First-principles data

Al3P2Sb (P3m1), -2.4% strain along [11-20], no Poisson relaxation | hybrid DFT (HSE06) | theoretical minimum direct band gap 1.396 eV
ordered Mg0.2Cd0.8Te (I-4m2), (001) biaxial strain, ε = -2% | optB88-vdW | theoretical minimum direct band gap 0.819 eV
ScSF (P4/nmm) | hybrid DFT (HSE06) | theoretical minimum direct band gap 1.643 eV
AgGaGeSe4 (I-4) | hybrid DFT (HSE06) | theoretical minimum direct band gap 2.238 eV; vs lab value: Ag0.5Ga0.5Ge0.5Se2 (alloy, I-42d): band gap = 1.86 eV